Calculated properties

DFT-HSE06 predicts that orthorhombic BaFeF4 [Cmc21, orthorhombic] has a theoretical VBM–CBM gap of 4.0 eV. a photodiode's simulation (drift-diffusion, with HSE06's gap and AMSET on r2SCAN's bands) gives orthorhombic AsPO5 [P212121, orthorhombic] a photodiode f_3dB of 0.63 GHz, a bandwidth × quantum efficiency of 0.43 GHz, a photodiode saturation current density of 169.6 A/cm² and a QE (λ = 248 nm) of 68 %. DFT-r2SCAN gives the orthorhombic CuSnON(012) surface [Pmc21, orthorhombic] a γ_surf of 0.8 J/m2. DFT-r2SCAN gives orthorhombic CuTiVS4 [Pmma, orthorhombic] (remark: the magnetic order is undecided) a largest local moment of 1.65 Bohr magnetons, a net magnetization of 0.19 T, a modulus of the electron spin polarization P(EF) of 90 % and an energy of the lowest non-ferromagnetic order relative to the ferromagnetic state of 3 meV per magnetic atom. DFT-r2SCAN gives orthorhombic TiGaSi [Cmcm, orthorhombic] an atomic volume of 15 Å^3/atom. r2SCAN+rVV10 predicts that the rhombohedral Ga7Te10(11-20) surface [R32, rhombohedral] has a γ_surf of 0.3 J/m2. ensemble Monte Carlo (on r2SCAN's valleys corrected by HSE06) predicts that tetragonal Mg2Zn3SeS4 [I-4m2, tetragonal] has a relative decrease in electron velocity between the peak-velocity field and twice that field of 31 %, a maximum of the electron velocity–field curve of 1.79 10⁷ cm/s, a field strength at which the electron drift velocity rises to 90% of its maximum of 72 kV/cm, a MC-simulated electron mobility μn along the applied field of 390 cm²/Vs, a field Ep at the maximum of the electron velocity-field characteristic of 96 kV/cm and an electron ⟨E⟩ at 100 kV/cm of 0.356 eV. DFT-HSE06 predicts that orthorhombic Ca2InSbN4 [Pmn21, orthorhombic] has a formation energy per atom of -0.3 eV/atom. r2SCAN+U gives tetragonal BaSrCu2O4 [P4/mmm, tetragonal] a density ρ of 6.11 g/cc and a signed distance to the hull of all other phases (positive above) of 37 meV/atom. r2SCAN+rVV10 gives monoclinic Ca2W3O8 [Cm, monoclinic] a bulk modulus B0 of 153 GPa. DFT-r2SCAN gives beta-Si3N4 [P63/m, hexagonal] (temperature: 300) a lattice thermal conductivity along the most conductive direction at 300 K (BTE, r2SCAN) of 316.72 W m-1 K-1, a lattice contribution to the thermal conductivity at 300 K (directional average, single isotope per element, r2SCAN + BTE) of 204.42 W m-1 K-1, a four-phonon (4ph) share of scattering among the phonons responsible for heat transport at 300 K from the Peierls–Boltzmann equation in r2SCAN of 1.9 %, a cutoff MFP giving half of the total lattice thermal conductivity at 300 K by the BTE with the r2SCAN meta-GGA of 234.1 nm, a r2SCAN-BTE κl ∥ a at 300 K of 133.00 W m-1 K-1 and a BTE-calculated b-direction phonon thermal conductivity κph at 300 K in r2SCAN of 133.00 W m-1 K-1. Experiment gives it a thermal conductivity of 69 W/(m K) (in the basal plane, 300 K). DFT-r2SCAN gives Hf2ZrC2 [C2/m] a 300 K resistivity of 8-nm-wide square nanowires calculated with the r²SCAN functional of 34.0 uOhm cm. DFT-r2SCAN predicts that orthorhombic TmNi6Ge6 [Immm, orthorhombic] (remark: 4f levels left out) has a theoretical VBM–CBM gap of 0.0 eV. r2SCAN, from the optical spectrum gives tetragonal Mn6Fe7 [I4/mmm, tetragonal] a conduction-electron plasma energy of 3.43 eV. DFT-r2SCAN gives cubic In3AlSb4 [P-43m, cubic] an e-ph coupling parameter for 0.1 doped holes per atom using the r²SCAN functional of 0.32, an ω_log (r2SCAN, 0.1 holes/atom) of 9.7 meV, a superconducting Tc from an anisotropic r2SCAN calculation at a hole concentration of 0.1 per atom of 0.0 K and a r2SCAN Tc for p-type doping of 0.1 holes per atom of 0.0 K. r2SCAN, at 300 K with vibrations predicts that ErMn2Si2 [I4/mmm] has a V(300 K) from r2SCAN with phonon contributions of 15.66 Å^3/atom.